YSiTe₃ [No. 148], start: HSE06; G0W0@HSE06; smallest direct quasiparticle gap from G0W0 on top of HSE06: 2.32 eV; Eg^dir − Eg (HSE06+G0W0): 0.21 eV
1T-chromium ditelluride; r²SCAN; cell volume per atom: 26.9 A^3/atom
RbNaSb₂O₆ [No. 12]; r²SCAN+rVV10; ΔEf: -1.77 eV/atom
C15b HfNi₅; r²SCAN; crystallographic density Dx: 10.85 g cm⁻³; energy above the convex hull of competing phases: 19 meV/atom; cohesive energy per atom: 5.25 eV/atom; DOS at EF: 0.70 per eV per atom
copper(II) diselenite (CuSe₂O₅) [No. 15]; r²SCAN; cell volume per atom: 15.7 A^3/atom; vs observed: volume 13.97 Å³/atom (292 K, diffraction)
K₃AuPb₄ [No. 59]; r²SCAN+rVV10; shear modulus G: 8 GPa; Young modulus: 20 GPa
sodium lanthanum disulfide (NaLaS₂) [No. 186]; r²SCAN+rVV10; cell volume per atom: 25.6 A^3/atom
Mn2F5 [C2/m], transition: Néel; PBE+U fit to orders; Curie-Weiss temperature from energy mapping: 234 K; magnon bandwidth W from a fit to the energies of magnetic configurations: 70 meV; spin-wave speed c from a spin model fitted to the energies of magnetic orderings: 5.2 km s⁻¹; vs observed: Mn2F5 (phase not stated): Curie-Weiss temperature -45 K (magnetic susceptibility)
AlOF [Pmmn], compare: mixture; LDA against the same mixture; E(compound) − E(competing-phase mixture) in DFT-LDA: 70 meV/atom
K₄BeP₂ [No. 166]; evGW0 from r²SCAN; evGW0 direct band gap: 2.67 eV
CrTiVO₆ [No. 102]; GGA-PBE; cell volume per atom: 10.2 A^3/atom
Ni2VGa [Fm-3m]; GGA-PBE; magnetic moment per atom: 0.00 μB/atom
sodium yttrium double carbonate (NaY(CO₃)₂) [No. 115]; r²SCAN; ΔEf: -2.25 eV/atom
K₂C₃O₇ [No. 5]; GGA-PBEsol; crystallographic density Dx: 2.18 g cm⁻³
TbOsB2 [Pnma]; GGA-PBE; shear modulus G: 126.4 GPa; Young modulus: 315 GPa
URuGa₅ [No. 123]; r²SCAN; cell volume per atom: 18.1 A^3/atom
KAgBi₂O₄ [No. 2]; HSE; computed Eg: 2.61 eV
V₂Ni₃Si [No. 166], compare: mixture; PBEsol against the same mixture; PBEsol energy relative to the mixture of competing phases: 46 meV/atom
Sr2C6(CO3)F2 [Amm2]; HSE; computed Eg: 0.30 eV
NaTcF₆ [No. 148]; r²SCAN; cell volume per atom: 14.8 A^3/atom
NeK₃Sb [No. 221]; r²SCAN; ΔEf: -0.23 eV/atom
lutetium oxide fluoride (LuOF) [No. 166]; r²SCAN+D4; cell volume per atom: 13.7 A^3/atom
thorium digermanide (ThGe₂) [No. 65]; r²SCAN; magnetic moment per atom: 0.00 μB/atom
LiMn2InO4 [Cmmm]; r²SCAN+U; magnetic moment per atom: 0.00 μB/atom